First-principles data

| formula | space group | system | observed | functional | theoretical band gap [eV] |
|---|---|---|---|---|---|
| MgLiVO₄ | #63 | at p = 2.5 GPa | MgLiVO4 (Cmcm) at ambient pressure: band gap 3.43 eV (powder, UV-Vis diffuse reflectance) | HSE06 | 5.20 |
| NiRhAl₂ | #160 | - | - | HSE06 | 0.00 |